{"formula": "Al1 Ba4 Ga3 Mg4", "sg": "I4mm, tetragonal", "xc": "PET-OMAD-S (machine-learned potential)", "B0 [GPa]": 24}
{"formula": "ordered ZrSe0.5S1.5", "sg": "Pm, monoclinic", "xc": "rVV10", "B0 [GPa]": 37}
{"formula": "Al1 O3 Sc1", "sg": "P2_1/m, monoclinic", "xc": "MACE-MPA-0 (machine-learned potential)", "B0 [GPa]": 141, "observed": "Al1 O3 Sc1 (Pnma): bulk modulus 218 GPa (isothermal equation of state from diffraction to 5.2 GPa)"}
{"formula": "Ge2 Hf3 Ni1", "sg": "Pnma, orthorhombic", "xc": "MACE-MPA-0 (machine-learned potential)", "B0 [GPa]": 127}
{"formula": "ZrTiZn4Al10", "sg": "P-1", "xc": "PET-OMAD-S (machine-learned potential)", "remark": "doubtful", "B0 [GPa]": 78}
{"formula": "Al2 Cu2 S2 Se1 Te1", "sg": "P1, triclinic", "xc": "PET-MAD-S 1.6+D3(BJ) (machine-learned potential)", "B0 [GPa]": 72}
{"formula": "delafossite CuScO2", "sg": "R-3m, rhombohedral", "xc": "MACE-MPA-0 (machine-learned potential)", "B0 [GPa]": 138}
{"formula": "Cu4 K1 Na3 S4", "sg": "C2/m, monoclinic", "xc": "PET-MAD-S 1.6+D3(BJ) (machine-learned potential)", "B0 [GPa]": 51}
{"formula": "Si2 Ti2 W1", "sg": "P4/mbm, tetragonal", "xc": "r2SCAN", "B0 [GPa]": 192}
{"formula": "Co2 Ga5 La1", "sg": "Immm, orthorhombic", "xc": "PET-OMat-S (machine-learned potential)", "B0 [GPa]": 85}
{"formula": "Ag1 O1", "sg": "P4_2/mmc, tetragonal", "xc": "HSE06", "B0 [GPa]": 117}
{"formula": "Al1 Nb1 Ru3 Ti1", "sg": "Amm2, orthorhombic", "xc": "PET-MAD-S 1.6 (machine-learned potential)", "B0 [GPa]": 195}
{"formula": "Pt3Al", "sg": "Pm-3m", "xc": "MACE-MPA-0 (machine-learned potential)", "B0 [GPa]": 234}
{"formula": "In1 Pb1 Pd1", "sg": "Ima2, orthorhombic", "xc": "HSE06", "B0 [GPa]": 78}
{"formula": "Ni4 Si4 Ti1 Zr2", "sg": "Imm2, orthorhombic", "xc": "PET-OMat-S (machine-learned potential)", "B0 [GPa]": 165}
{"formula": "Nb2RuCo3", "sg": "P63/mmc", "xc": "PBEsol", "B0 [GPa]": 264}
{"formula": "Li2 Na2 O2 S2 Zr1", "sg": "C2/m, monoclinic", "xc": "MACE-MPA-0+D3(BJ) (machine-learned potential)", "B0 [GPa]": 60}
{"formula": "Co1 Cu5 Ti6", "sg": "Cmm2, orthorhombic", "xc": "MACE-MPA-0 (machine-learned potential)", "B0 [GPa]": 147}
{"formula": "K1 Te2 Tl1", "sg": "I4/mcm, tetragonal", "xc": "r2SCAN", "B0 [GPa]": 18}
{"formula": "Ni9 Sb1 Si2", "sg": "P4/mmm, tetragonal", "xc": "HSE06", "B0 [GPa]": 216}
{"formula": "Cd3 Hg1 S3 Se1", "sg": "Cm, monoclinic", "xc": "Stillinger-Weber (force field)", "B0 [GPa]": 60}
{"formula": "Ag1 Rh2 Zr2", "sg": "P4/mbm, tetragonal", "xc": "SevenNet-l3i5 (machine-learned potential)", "B0 [GPa]": 135}
{"formula": "Cd1 Cu2 Ge1 S3 Te1", "sg": "Cm, monoclinic", "xc": "PET-OMAD-S+D3(BJ) (machine-learned potential)", "B0 [GPa]": 74}
{"formula": "Al3 Cu2 Ni3", "sg": "P-1, triclinic", "xc": "PBEsol", "B0 [GPa]": 165}
{"formula": "La1 Sn6 V6", "sg": "P6/mmm, hexagonal", "xc": "PBEsol", "B0 [GPa]": 129}
{"formula": "Mo1 Nb3 W4", "sg": "P4mm, tetragonal", "xc": "PBEsol", "B0 [GPa]": 258}
{"formula": "GdBiO4", "sg": "P21/c", "xc": "PBEsol", "B0 [GPa]": 124}
{"formula": "Fe6CrMo2Mn3", "sg": "Immm", "xc": "r2SCAN", "remark": "doubtful", "B0 [GPa]": 120}
{"formula": "Mg2 O8 Si1 Sn1 Zn2", "sg": "C2/m, monoclinic", "xc": "rigid-ion Morse (force field)", "B0 [GPa]": 154}
{"formula": "Al3 Ni2 Ru3 Ti2", "sg": "C2/m, monoclinic", "xc": "MACE-MPA-0 (machine-learned potential)", "B0 [GPa]": 189}
{"formula": "CdZn4Se4Te", "sg": "I-4m2", "xc": "PET-OMAD-S (machine-learned potential)", "B0 [GPa]": 57}
{"formula": "Cu1 Ga3 Ti3", "sg": "C2/m, monoclinic", "xc": "PBEsol", "B0 [GPa]": 131}